Calculated properties

SevenNet-l3i5+D3(BJ) (machine-learned potential) gives BC8 carbon (-1.2% biaxial strain in the (110) plane) an elastic strain energy of 3.988 meV/atom and an average of the two in-plane principal stresses (tension taken as positive) of -9.707 GPa. r²SCAN+rVV10 predicts that indium monoantimonide has an atomic volume of 34.8 Å³ per atom. Measurements on it find a volume of 33.85 Å³/atom (diffraction). DFT (PBE) gives zinc germanium dinitride [R3m] (-1.6% biaxial strain in the (0001) plane) a theoretical Eg of 0.00 eV. In experiments on ZnGeN2 (Pna21), the band gap is 3.4 eV (vapor-liquid-solid grown, photoluminescence). PET-OMat-S (machine-learned potential) predicts that AlVS4 [I-4] has a lowest zone-centre optic mode frequency (negative when imaginary) of 80.25 cm^-1.